Computed values

## In, (10-11) surface slab, approx. thickness 12 Å, Sb instead of the outermost In
PW91 results
average DOS within approximately ±0.2 eV of the Fermi level: 0.477 states/eV per atom

## CoCu2 (space group Fm-3m), (311) surface, 6.6 Å film
r²SCAN results
average DOS within approximately ±0.2 eV of the Fermi level: 0.549 states/eV per atom
spin polarization P close to the Fermi level: -47.53 %
largest local magnetic moment (spin contribution): 1.918 μB

## Sn2PtSSe5 (space group #156), As-on-S substitution (AsS), substituted fraction x = 1/4
LDA results
remark: doubtful: it includes the strain energy of another functional's geometry
ΔE_sub: 0.39 eV

## ordered Zr0.5Ti0.5Re2 (space group #186)
revTPSS results
average DOS within approximately ±0.4 eV of the Fermi level: 1.026 states/eV per atom

## Ba2ZrPbO6 (space group #87)
LDA results
remark: doubtful: it includes the strain energy of another functional's geometry
alloy formation enthalpy from the I4/mcm parent compounds BaPbO3 and BaZrO3: -12.92 meV/atom

## ordered InBr0.25Cl0.75 (space group #8)
revTPSS results
remark: doubtful: it includes the strain energy of another functional's geometry
heat of formation: -0.73 eV/atom

## HfTiGeSi3(1 0 0) (space group #5), film thickness 8.6 Å
LDA results
average DOS within approximately ±0.2 eV of the Fermi level: 0.485 states/eV per atom

## ordered Hf0.75Zr0.25Se2 (space group #10), Bi-on-Se substitution (BiSe) (site 3 of 4), substituted fraction x = 1/16
PBEsol results
remark: doubtful
total spin moment ms of the cell: 0.438 μB
largest local magnetic moment (spin contribution): 0.191 μB

## K2NiF4-type Ba2RuO4 (space group I4/mmm), (001) surface, 20.0 Å film
PBEsol results
surface energy: 0.45 J/m^2

## ordered W0.75Mo0.25S2 (space group #187), vanadium-on-Mo substitution, substituted fraction x = 1/4
r2SCAN+D3(BJ) results
ΔE_sub: 0.00 eV

## MoAl12 (space group #204), neutral interstitial H (H_i), 26-atom supercell
PBEsol results
average DOS within approximately ±0.4 eV of the Fermi level: 0.305 states/eV per atom

## ordered Mg0.5Cd0.5Se(11-20) (space group #156), film thickness 8.6 Å
PBE+D3(BJ) results
calculated band-gap energy: 2.06 eV

## B2 MnPd
PBEsol results
average DOS within approximately ±0.4 eV of the Fermi level: 0.647 states/eV per atom
largest local magnetic moment (spin contribution): 3.772 μB
experiment: MnPd (CuAuI type, P4/mmm): ordered moment = 4.4 μB (for Mn, 298 K, neutron diffraction)

## Na2MgSe2 (space group #72), As-on-Se substitution (AsSe), substituted fraction x = 1/12
PBEsol results
total spin moment ms of the cell: 0.999 μB
largest local magnetic moment (spin contribution): 0.304 μB

## NiPt7 (space group Fmmm), close pair
r²SCAN results
average DOS within approximately ±0.4 eV of the Fermi level: 1.223 states/eV per atom
spin polarization P close to the Fermi level: -20.62 %
total spin moment ms of the cell: 6.994 μB
largest local magnetic moment (spin contribution): 1.143 μB

## ZnTe(1 1 0) (space group #216), film thickness 12.7 Å
LDA results
surface energy: 0.44 J/m^2
experiment: surface energy = 0.56 J/m² ((110) face, fracture energy, fracture experiments)

## PbBr2 (space group Cmce), sheet, 2 layers
HSE06@PBE results
calculated band-gap energy: 3.47 eV
experiment: bulk PbBr2 (Pnma): band gap = 4.1 eV (8 K, two-photon excitation spectroscopy)

## AuGaTe2(11-20) (space group #160), film thickness 6.8 Å
PBE results
surface energy: 0.15 J/m^2

## MgZn3O4 (space group R3m), (11-20) surface, 6.5 Å film
HSEsol results
calculated smallest direct gap: 3.275 eV
experiment: Mg0.25Zn0.75O (alloy, wurtzite, P63mc): band gap = 3.8 eV (film, 300 K, optical absorption)

## ordered Al0.75Ga0.25P (space group #215)
GFN1-xTB (tight binding) results
largest normal-mode wavenumber at the simulation cell's Brillouin-zone center: 369.1 1/cm
alloy formation enthalpy from the F-43m parent compounds GaP and AlP: -35.36 meV/atom

## Ga2Te2S (space group #9)
LDA results
remark: doubtful
hole effective mass (harmonic mean over directions): 0.772 m_e

## Fe5PtNi4 (space group #47)
PBEsol results
average DOS within approximately ±0.4 eV of the Fermi level: 0.768 states/eV per atom
spin polarization P close to the Fermi level: -47.19 %
largest local magnetic moment (spin contribution): 2.796 μB

## In3PAsSb (space group #44)
r²SCAN results
unit cell dimension a: 4.386 Å
b lattice parameter: 4.387 Å
c: 18.49 Å
theoretical density: 5.340 g/cm³
average nearest-neighbour interatomic distance: 2.652 Å
shortest interatomic distance d_min: 2.602 Å

## Hf3P2(0 1 0) (space group #62), film thickness 3.6 Å
PBEsol results
average DOS within approximately ±0.2 eV of the Fermi level: 0.948 states/eV per atom

## Nb5Te4(0 0 1) (space group #87), film thickness 3.6 Å
PBE results
remark: doubtful: it includes the strain energy of another functional's geometry
surface energy: 1.01 J/m^2

## In2Al2BAs5(0 1 0) (space group #8), film thickness 4.0 Å
PBEsol results
calculated smallest direct gap: 1.558 eV

## ZnSiAsBi (space group #160), P-on-As substitution (PAs), substituted fraction x = 1/7
PET-MAD-S 1.6 (machine-learned potential) results
ΔE_sub: -0.12 eV

## HfZrSe2Te2 (space group #6), free-standing 2D crystal, 3 ML
LDA results
average DOS within approximately ±0.2 eV of the Fermi level: 0.217 states/eV per atom

## Ba2MnMoO6 (space group #139), neutral Ba vacancy (VBa), 30-atom supercell
PBE results
average outward relaxation of the first-neighbor shell around the defect: 0.051 Å
largest displacement of a host atom: 0.300 Å

## PtCuAl3 (space group P3m1)
PET-OMAD-S (machine-learned potential) results
remark: without LO-TO splitting
maximum zone-center phonon frequency (no LO-TO splitting): 362 1/cm

## Na2Li2TeSe(11-20) (space group #160), film thickness 4.7 Å
PBE results
EA: 1.50 eV

## ordered InSe0.5S0.5 (space group #187)
PET-OMat-S+D3(BJ) (machine-learned potential) results
atomic volume: 27.9 A^3/atom